First-principles data

Calculations on rock-salt MgS with PET-OMAD-S (machine-learned potential) yield a formation energy of -1.50 eV/atom. In experiments on it, the formation enthalpy is -348 kJ/mol (niningerite, 298.15 K).
Calculations on AlHf3N (Cmcm, orthorhombic) with GGA-PBE yield a density of states within about 0.4 eV of the Fermi level of 0.499 states/eV per atom.
With rev-vdW-DF2, we obtain for Hf3S2Se2Te2 (C2/m, monoclinic) (remark: doubtful: it includes the strain energy of another functional's geometry) a formation energy of -1.28 eV/atom.
Calculations on ZnHgMg2Te4 (R3m, rhombohedral) with GGA-PBE yield an elastic constant C13 of 23.04 GPa, an elastic constant C33 of 63.71 GPa and an elastic constant C44 of 12.05 GPa.
Calculations on AlGaN2 (Cm, monoclinic) with PBE0@PBE yield a theoretical widest gap near the Fermi level of 4.943 eV and a theoretical gap between filled and empty levels of 4.943 eV.
Calculations on SnSi2Ge3 (P3m1, trigonal) with PET-OMat-S (machine-learned potential) yield a lowest optical phonon at the zone centre (negative if imaginary) of 47.94 cm⁻¹.
With revPBE, we obtain for the neutral Cd_Zn defect in ZnCd3S4 (P3m1, trigonal) (32-atom host supercell, chemical potentials taken from the elemental phases) (remark: doubtful: it includes the strain energy of another functional's geometry) a formation energy of 0.39 eV.
With vdW-DF, we obtain for the S_N defect (site 4 of 4) in Mg2GeSiN4 (P21, monoclinic) (site fraction 1/16) a net spin moment of the cell of 1 μB and a largest spin moment on one atom of 0.315 μB.
With GGA-PBEsol, we obtain for the (100) surface of Si3CGe2 (I-4m2) (7.3 Å film, hydrogen-capped) a surface energy relative to the bulk and H2 molecules of -0.205 J/m².
With GGA-PBEsol, we obtain for the (1 0 0) Si3GeSn2 surface (Imm2, orthorhombic) (H-terminated 4.1 Å slab) an ionization potential of 4.85 eV.
Calculations on the neutral V_Si defect (next to 4 C) in Sn2Si4C3Ge3 (Pmm2, orthorhombic) (24-atom host supercell, chemical potentials taken from the elemental phases) with GGA-PBEsol (remark: doubtful: the cell, or its vacuum, may be too small for this result) yield a formation energy of 4.15 eV.
Calculations on the (010) surface of InGaAlAs3 (Imm2) (10.3 Å film) with r²SCAN yield an electron affinity of 4.15 eV.
With GGA-PBEsol, we obtain for the (11-20) In3PAsSb surface (P3m1, trigonal) (8.7 Å thick layer) an electron affinity of 3.98 eV.
With HSE06@PBE, we obtain for the (0 0 1) WSBr surface (F-43m, cubic) (15.1 Å thick layer) a theoretical smallest direct gap of 1.424 eV.
With GGA-PBE, we obtain for Ga2In3P4As (R3m, rhombohedral) (remark: without LO-TO splitting) a highest zone-center phonon of 345 cm-1.
With TPSS, we obtain for Cl substituting for O (site 2 of 2) in BaSr2Ti3O9 (P-3m1) (1 in 18) a theoretical widest gap near the Fermi level of 1.828 eV and a theoretical gap between filled and empty levels of 0.000 eV.
Calculations on the Fe_Ti defect in TiSnBa2O6 (Fm-3m, cubic) (site fraction 1/4) with GGA-PBEsol (remark: doubtful) yield a net spin moment of the cell of 4 μB.
Calculations on TaWMoAsP2 (Cm) with r²SCAN yield a density of states within about 0.4 eV of the Fermi level of 0.394 states/eV per atom.
Calculations on the (1 1 0) sphalerite-type CdTe surface (11.7 Å thick layer) with PBEsol+D3(BJ) yield a theoretical band gap of 1.34 eV. Experiment gives bulk CdTe (F-43m) a band gap of 1.45 eV (bulk).
Calculations on a neutral Cu interstitial in 6H-SiC (P63mc) (48-atom cell, Si-rich) with PET-OMat-S+D3(BJ) (machine-learned potential) yield a formation energy of 4.87 eV.
Calculations on GaAlSc4N6 (Cm, monoclinic) with GGA-PBEsol yield a mean distance from Sc to its 6 nearest neighbours of 2.209 Å and a mean distance from Al to its 6 nearest neighbours of 2.124 Å.
With PET-OMat-S (machine-learned potential), we obtain for luzonite-type Ga3InP4 an energy of mixing from GaP and InP in the F-43m structure of 20.10 meV/atom.
With LDA, we obtain for B1 HfC a lattice constant a of 4.577 Å, a density of 13.20 g/cm³, a mean distance to the nearest neighbour of 2.288 Å and a shortest distance between two atoms of 2.288 Å. In the lab, it shows a = 4.644 Å and a density of 12.7 g/cm³ (face-centred cubic, theoretical density).
Calculations on MgZnCd3O5 (Cm) with GGA-PBEsol (remark: doubtful: the gap is so narrow that the bands may be inverted) yield an electron effective mass of 0.07 m_e.